First-principles data

r2SCAN+SOC predicts that an Al-for-Ge substitution (site 2 of 3) in La₂PdAu₃Ge₄ (P4̄m2, no. 115) (1 out of 16) has an electronic DOS in a window of about ±0.4 eV centered on the Fermi energy of 0.406 states/eV per atom.

PET-OMAD-S (machine-learned potential) gives Y₃Rh₂AgIn₃ (P6̄2m, no. 189) a G_H of 30.92 GPa, an isotropic Young's modulus in the Voigt–Reuss–Hill (VRH) scheme of 83.28 GPa, a C11 of 130.2 GPa, a C12 of 69.04 GPa, a C13 of 79.76 GPa and a C33 of 101.7 GPa.

r2SCAN+rVV10 gives a (001)-oriented GeO₂ surface (C2/m, no. 12) (film thickness 15.1 Å) a calculated lowest direct bandgap of 3.367 eV. When bulk GeO2 (rutile, P42/mnm) is measured, the band gap is 4.68 eV (10 K, optical absorption).

r2SCAN+SOC predicts that a neutral vacancy on the Rh sublattice in CaLaRh₂ (P4/mmm, no. 123) (32 atoms per supercell, pure elements as reference) (remark: doubtful: it includes the strain energy of another functional's geometry) has a ΔE_f of 0.62 eV.

HSE06 gives a (100)-oriented Ta₅Mo₄ surface (I4/mmm, no. 139) (film thickness 19.3 Å) a WF of 4.00 eV.

HISS gives the (11-20) surface of KScSe2 (R-3m) (9.9 Å film) a calculated lowest direct bandgap of 2.750 eV.

MS0 predicts that a (100)-oriented TaMo surface (C2/m, no. 12) (film thickness 7.9 Å) has a calculated band gap of 0.00 eV.

PBEsol gives a neutral Ag vacancy in CoAgAl2 (Fm-3m) (32-atom cell, from the pure elements) a ΔE_f of -0.39 eV.